DFT results

Task: estimate the SevenNet-l3i5 (machine-learned potential) result for ordered TiPdGe0.5Si0.5 (R3m).
Answer: E_f -0.6 eV/atom

Q: What does vdW-DF2 give for TaSi (Pnma)?
A: The cell volume per atom is 16 Å³/atom.

Task: estimate the DFT-LDA result for Cu2NiPt (P4/mmm).
Answer: average DOS within approximately ±0.4 eV of the Fermi level 1.320 states/eV per atom

Q: What does HSE06 hybrid DFT give for BeZnSeTe (R3m)?
A: The calculated band gap is 2.0 eV.

Q: What does HSE06 hybrid DFT give for Fe3Si (Fm-3m)?
A: The average DOS within approximately ±0.2 eV of the Fermi level is 0.654 states/eV per atom, the spin polarization near the Fermi level is -65.53 % and the maximum local spin moment is 2.937 μ_B.
Measurements on it find an ordered moment of 1.35 μB (DO3 ordered, for Fe, polarized neutron diffraction).

Task: estimate the HSE06 hybrid DFT result for Fe7Al2 (P-3m1) (+2.4% biaxial strain in the (0001) plane).
Answer: average DOS within approximately ±0.2 eV of the Fermi level 0.352 states/eV per atom, spin polarization near the Fermi level -31.99 %, maximum local spin moment 3.099 μ_B, strain-induced change in total energy 15.27 meV per atom and mean in-plane stress (negative in compression) 7.598 GPa

Task: estimate the optB88-vdW result for VNbC (I-42d) (remark: doubtful: it includes the strain energy of another functional's geometry).
Answer: E_f -0.5 eV/atom

Task: estimate the r2SCAN-L result for Zn3HgMg2S6 (P3m1).
Answer: m_e* 0.23 m_e

Q: What does HSE06 hybrid DFT give for InCu (P6_3/mmc) (-1.5% uniaxial strain along [1-100])?
A: The average DOS within approximately ±0.2 eV of the Fermi level is 0.381 states/eV per atom and the ⟨v_F⟩ is 12.03 10⁵ m/s.

Q: What does DFT (PBEsol) give for TiCaF6 (Fm-3m)?
A: The E_f is -3.7 eV/atom.

Task: estimate the PET-MAD-S 1.6 (machine-learned potential) result for Al3P2As (I-4m2) (at 1 GPa).
Answer: cell volume per atom 21 Å³/atom

Task: estimate the PET-OMat-S (machine-learned potential) result for ZnRh2Ta (I4/mmm) (remark: without LO-TO splitting).
Answer: highest-frequency Γ mode without LO–TO splitting 201 cm-1

Q: What does DFT (PBEsol) give for Zr2PtPdGa2 (P-6m2)?
A: The cell volume per atom is 17 Å³/atom.

Q: What does r2SCAN meta-GGA give for ordered MgAs0.5P3.5 (P1)?
A: The lowest Γ-point phonon frequency excluding acoustic modes (imaginary reported as negative) is 115.3 cm-1.

Task: estimate the HSE06 hybrid DFT result for PdRbKO2 (C2/m) (remark: without LO-TO splitting).
Answer: highest-frequency Γ mode without LO–TO splitting 542 cm-1

Q: What does r2SCAN meta-GGA give for SnRbSb (R3m)?
A: The a-axis length is 4.431 Å, the lattice constant c is 20.83 Å, the density ρ is 4.584 g cm⁻³ and the mean nearest-neighbour distance is 3.197 Å.